Formula  Space group  System  Method  Remark  Result  experiment
FePt2Mn  Pmmm  uniaxially strained by -3% along [010], zero transverse strain  PBEsol  -  ⟨dNN⟩ 2.617 Å; minimum first-shell distance around Pt 2.614 Å; longest Pt bond length in the first coordination shell 2.749 Å  -
orthorhombic BaTiO3  -  (100) biaxial strain, ε = +2.4%  GW (G0W0@PBEsol)  -  calculated band gap 4.44 eV  BaTiO3 (P4mm): band gap = 3.3 eV (n-type)
FeZrO3  R-3  -  PBEsol  not the ground state  maximum spin magnetic moment on a single atom 3.528 μB  -
4H-Ge  P63/mmc  (0001) biaxial strain, ε = +1%  LDA  -  volume per atom 22.2 Å^3/atom  unstrained Ge (Fd-3m): volume = 22.64 Å³/atom (298 K, diffraction)
Pb3S2Se  I4/mmm  +0.5% biaxial strain in the (001) plane  revPBE  -  calculated smallest valence-to-conduction band gap at the same k-point 0.383 eV  -
A15 Nb3Ga  -  -  r2SCAN  -  D(E) averaged from about 0.2 eV below to about 0.2 eV above EF 1.434 states/eV per atom  -
BaSrCd10  P6/mmm  -  PBEsol  -  calculated band gap 0.00 eV  -
Mg3Cu5  C222  +1% strain applied along the [001] axis  EAM (force field)  -  volume per atom 16.1 Å^3/atom  -